YCd in Pm-3m / DFT-LDA / average volume per atom 24 Å3/atom; vs measured: volume = 25.72 Å³/atom (diffraction)
trigonal Te in P3121, -1% biaxial strain in the (0001) plane / r2SCAN+D4 (remark: without LO-TO splitting) / ω_max(Γ) 137 cm⁻¹; vs measured: unstrained Te (crystalline tellurium, P3121): highest zone-centre phonon = 142 cm⁻¹ (Raman scattering)